* ThCr2Si2-type BaRu2As2 in I4/mmm: r2SCAN phonon-limited resistivity at 300 K 28.5 μΩ cm; vs experiment: resistivity = 170 μΩ cm (polycrystal, 310 K, DC four-probe)
* CsNaHfF6 in P63mc: r²SCAN+rVV10 magnetic moment 0.00 μB per atom